Computed values

MgGeO3 (P21/m, No. 11) (under 3 GPa) was studied in OFR2, where its hole mass (harmonic mean over directions) equals 3.752 m_e.

Within LDA, Fe5Pt4Ni (Pmmm) (remark: without LO-TO splitting) is found to have a highest zone-center phonon of 269 cm-1.

epsilon-In2S3 (+1% strain applied along the [11-20] axis) was studied in PET-OMAD-S (machine-learned potential), where its volume equals 22.0 Å³/atom. Measurements on unstrained In2S3 (R-3c) find a volume of 21.83 Å³/atom (diffraction).

Within r2SCAN, antifluorite K2OsBr6 (+2% strain along the [111] axis, no transverse cell relaxation) is found to have a density of states within about 0.2 eV of the Fermi level of 0.599 states/eV per atom, a spin polarisation near the Fermi level of -100 %, a largest spin moment on one atom of 1.523 μB, an energy relative to the unstrained cell of 0.983 meV/atom and a uniaxial stress, positive in tension of 0.525 GPa.

Within r2SCAN, Sr3Sc2O5Te (P4/mmm, No. 123) is found to have an electron effective mass of 0.48 m_e.

Within PET-OMat-S (machine-learned potential), Mg3PbSe2Te2 (Fmm2, No. 42) is found to have a lowest optical phonon at the zone centre (negative if imaginary) of 28.91 cm⁻¹.

SrMg5Se6 (C2/m, No. 12) was studied in HSE06+BSE, where its refractive index at 589 nm with excitons equals 2.786.

Ba3ZnP2O (P4/mmm) was studied in MACE-MPA-0 (machine-learned potential), where its shear modulus (Hill average) equals 13.25 GPa, its Young's modulus (Hill average) equals 35.06 GPa, its elastic constant C11 equals 51.76 GPa, its elastic constant C12 equals 19.45 GPa, its elastic constant C13 equals 11.62 GPa and its elastic constant C33 equals 123.5 GPa.